{"formula": "In6N5As", "sg": "Cm, No. 8", "xc": "PET-MAD-S 1.6 (machine-learned potential)", "θD^el [K]": 331.2}
{"formula": "Ti2N2O", "sg": "Cmc2_1, No. 36", "xc": "PBEsol", "θD^el [K]": 414.6}
{"formula": "Au5Cu3Sn8", "sg": "C2/m, No. 12", "xc": "PBE", "θD^el [K]": 188.7}
{"formula": "Ge2OF5", "sg": "C2/m", "xc": "PBE", "θD^el [K]": 377.0}
{"formula": "Pt", "xc": "PBE", "θD^el [K]": 217.5, "experimental value": "Debye temperature = 240 K (fcc)"}
{"formula": "wurtzite InAs", "sg": "P6_3mc, No. 186", "xc": "r²SCAN+D3(BJ)", "θD^el [K]": 246.7, "experimental value": "InAs (sphalerite, F-43m): Debye temperature = 249 K (0 K)"}
{"formula": "CsRbMgSe2", "sg": "P-4m2, No. 115", "xc": "PBEsol", "θD^el [K]": 162.1}
{"formula": "CsSb4F13", "sg": "I-4, No. 82", "xc": "PBEsol", "θD^el [K]": 168.9}
{"formula": "alpha-HScO2", "sg": "Pnma", "xc": "PBE", "θD^el [K]": 648.6}
{"formula": "InN", "sg": "F-43m", "xc": "PBE", "θD^el [K]": 360.3, "experimental value": "InN (P63mc): Debye temperature = 660 K (298 K)"}
{"formula": "CdHgTe2", "sg": "P4/mmm, No. 123", "xc": "r²SCAN+rVV10", "θD^el [K]": 181.4}
{"formula": "SrMgSe2", "sg": "R-3m, No. 166", "xc": "PBEsol+D3", "θD^el [K]": 306.6}
{"formula": "Mn2SeTe", "sg": "P3m1", "xc": "PBEsol", "remark": "not the ground state", "θD^el [K]": 142.0}
{"formula": "ZnGeN2", "sg": "R-3m, No. 166", "xc": "PBE+D3", "θD^el [K]": 561.5}
{"formula": "CaZn5O6", "sg": "R3, No. 146", "xc": "PBEsol", "θD^el [K]": 372.8}
{"formula": "TiVC2", "sg": "P4/mmm, No. 123", "xc": "PBEsol", "θD^el [K]": 975.5}
{"formula": "Mg3CdS3Se", "sg": "Amm2, No. 38", "xc": "PBE", "θD^el [K]": 281.4}
{"formula": "Li2PdO2", "sg": "Immm, No. 71", "xc": "PBEsol", "θD^el [K]": 470.6}
{"formula": "CdHgZnS3", "sg": "P3m1", "xc": "PBEsol", "θD^el [K]": 220.0}
{"formula": "SnGe2Si3N8", "sg": "Pm", "xc": "PET-OMat-S (machine-learned potential)", "θD^el [K]": 588.5}
{"formula": "InAlN2", "sg": "P3m1, No. 156", "xc": "PBEsol", "θD^el [K]": 517.4}
{"formula": "Ni", "xc": "LDA", "θD^el [K]": 534.6, "experimental value": "Debye temperature = 375 K (fcc, mean value)"}
{"formula": "HfNbC2", "sg": "P4/mmm", "xc": "AM05", "θD^el [K]": 655.3}
{"formula": "Ca2SnO4", "sg": "P2_1/c, No. 14", "xc": "PBEsol", "θD^el [K]": 309.9}
{"formula": "InTe", "sg": "P6_3/mmc, No. 194", "xc": "PBE+D3", "θD^el [K]": 201.6, "experimental value": "InTe (I4/mcm): Debye temperature = 169 K (single crystal, calorimetric, T^3 term of the specific heat)"}
{"formula": "BAl3P2As2", "sg": "Pmm2, No. 25", "xc": "GFN1-xTB (tight binding)", "θD^el [K]": 424.8}
{"formula": "Ge5Si7", "sg": "Cm, No. 8", "xc": "GFN1-xTB (tight binding)", "θD^el [K]": 403.2}
{"formula": "Sn2Si2CGe3", "sg": "Cmm2, No. 35", "xc": "SevenNet-l3i5 (machine-learned potential)", "θD^el [K]": 270.4}
{"formula": "SnSi2", "sg": "I-4m2, No. 119", "xc": "PBE", "θD^el [K]": 376.0}
{"formula": "face-centered cubic Co", "xc": "PBE", "θD^el [K]": 504.1, "experimental value": "Debye temperature = 410 K (cubic)"}
{"formula": "SnSi", "sg": "P2_1, No. 4", "xc": "PET-OMat-S (machine-learned potential)", "θD^el [K]": 256.2}
{"formula": "2H-SiC", "sg": "P6_3mc, No. 186", "xc": "PBE", "θD^el [K]": 1142, "experimental value": "SiC (3C, F-43m): Debye temperature = 1200 K (quoted as acoustic-phonon Debye temperature, approximate)"}